Computed values

Formula	Space group	System	Theory	Result	experimental value
ZrSnGe2O8	P2/m	-	DFT-PBEsol	volume 11 Å³ per atom	-
NiFe	#187	shear strain of +1.5% between the [1-100] and [0001] directions	DFT-PBE	net spin moment 1.5 μB per atom	unstrained Fe0.5Ni0.5 (alloy, Fm-3m): saturation moment per atom = 1.65 μB (magnetisation)